| crystal | space group | system | experiment | functional | result |
|---|---|---|---|---|---|
| CaF6Mn | P312 | - | CaF6Mn (LiSbF6 type, R-3): density 3.07 g/cm³ (powder, X-ray density) | r²SCAN | mass density 3.208 g cm⁻³; mean nearest-neighbor separation 1.869 Å; lattice parameter along the a axis 5.069 Å; unit cell dimension c 4.863 Å; minimum nearest-neighbour distance for Mn 1.812 Å |
| Cd2O8SnTi2 | C2/m | - | - | LC-ωPBE | lowest ω_opt(Γ) (< 0 if imaginary) 46.97 cm⁻¹ |
| NaH6PO6 | P212121 | at 5 GPa | NaH6PO6 (P212121) at ambient pressure: volume 9.77 Å³/atom (diffraction) | r²SCAN | mean atomic volume 8.2 Å³ per atom |
| BiCsSe2 | R-3m | on the lattice of SmCsSe2 | - | PBEsol | G_Hill 19.33 GPa; VRH Young's modulus 49.11 GPa; elastic stiffness coefficient c11 60.59 GPa; elastic stiffness coefficient c12 16.66 GPa; elastic stiffness coefficient c13 26.19 GPa |